compound	symmetry	system	experiment	theory	remark	result
Fe11Si	Cmmm	spins ferromagnetic	-	OFR2	-	volume per atom 10.9 A^3/atom
trigonal In3Pd4SbSn2	P3m1	-	-	vdW-DF-C09	-	volume per atom 21.4 A^3/atom
Cd3BeS2Te2	Pm	+1.5% biaxial strain in the (001) plane	-	HSE06	-	calculated bandgap 1.29 eV
monoclinic C6H8Cl2N2Ni	P2/c	-	-	rVV10	doubtful	hole effective mass m_h* harmonically averaged over directions 2.403 m_e
fct iron platinum	-	-	net moment 1.7 μB/atom	v2-sregTM	-	net spin moment 1.64 μB/atom
tetragonal Cu2FeNiZr8	P422	[001], [110] shear strain component = +5.4%	-	BEEF-vdW	-	D(E) averaged from about 0.4 eV below to about 0.4 eV above E_F 1.250 states/eV per atom
cubic AgHfZn2	Fm-3m	-	-	PBEsol	without LO-TO splitting	highest optical phonon frequency at Γ 189 cm^-1
tetragonal C4FeHgN4S4	I-4	-	-	r2SCAN	-	largest on-site spin moment 3.538 μB
B-type yttrium(III) oxide	-	-	-	PBEsol	doubtful	hole effective mass m_h* harmonically averaged over directions 1.275 m_e
monoclinic GaIn5Se6	Cm	biaxially strained by +2% in the (001) plane, cell otherwise fixed	-	rev-vdW-DF2	-	E_strain 5.679 meV atom⁻¹; direction-averaged in-plane stress σ_ip (positive for tension) 1.550 GPa
cubic AgPd	Fd-3m	-	-	LDA	-	D(E) averaged from about 0.2 eV below to about 0.2 eV above E_F 0.583 states/eV per atom
orthorhombic ruthenium sesquioxide	Cmcm	-	-	PET-OMat-S (machine-learned potential)	-	minimum optical phonon frequency ω_min at the Γ point (imaginary modes negative) -125.0 cm^-1
BeO	P42/mnm	-3% uniaxial strain along [100]	-	LDA	-	electron effective mass m* 0.62 m_e
RbSrSb	P63/mmc	-	-	MACE-MPA-0 (machine-learned potential)	without LO-TO splitting	highest optical phonon frequency at Γ 111 cm^-1
monoclinic AsP3Si2Zn2	C2	-	-	PBEsol	-	hole effective mass m_h* harmonically averaged over directions 0.240 m_e
tetragonal NiV	I4_1/amd	-	-	PBEsol	-	D(E) averaged from about 0.2 eV below to about 0.2 eV above E_F 1.350 states/eV per atom; Fermi velocity averaged over the Fermi surface 2.029 10⁵ m/s; spin polarisation near the Fermi level 40.63 %; arithmetic mean of the Voigt and Reuss shear moduli 71.92 GPa; E_Hill 193.9 GPa; largest on-site spin moment 0.765 μB
orthorhombic barium orthothiosilicate	Ama2	-	-	TM	-	electron effective mass m* 0.93 m_e
rhombohedral As4S2Se	R-3m	-	-	rVV10	-	E_f -0.10 eV atom⁻¹
hexagonal tungsten monocarbide	-	-	a = 2.91, c = 2.84 Å (hexagonal), density 15.77 g/cm³ (hexagonal, theoretical)	r2SCAN	-	unit cell dimension a 2.912 Å; cell parameter along the c axis 2.837 Å; mass per unit volume 15.61 g/cm³; average nearest-neighbor distance ⟨d_NN⟩ 2.200 Å; minimum first-shell coordination distance d_min of C 2.200 Å; maximum distance from C to its first-shell neighbors 2.200 Å
MoPbO2	P3m1	-	-	r²SCAN+rVV10	-	reflectance (589 nm) 62.95 %; refractive index at 589 nm 1.263; extinction coefficient at 589 nm 2.917; refractive index at 193 nm 1.938; extinction coefficient at 193 nm 0.975
orthorhombic GeIn2La6Sn	F222	-	-	r2SCAN	-	volume per atom 31.2 A^3/atom
monoclinic C3H9ClSi	P2_1/m	+1% biaxial strain parallel to (100)	-	r²SCAN+D3(BJ)	-	calculated bandgap 6.45 eV
trigonal MoS8Sn2W	P3m1	-1.5% strain along [1-100], no Poisson relaxation	-	HSE06+D3(BJ)	doubtful: the step to a band edge, which was taken from another method's bands, may not hold here	calculated bandgap 0.28 eV
hexagonal CePd2Zn3	P6/mmm	-	-	MACE-MPA-0 (machine-learned potential)	-	E_f -0.58 eV atom⁻¹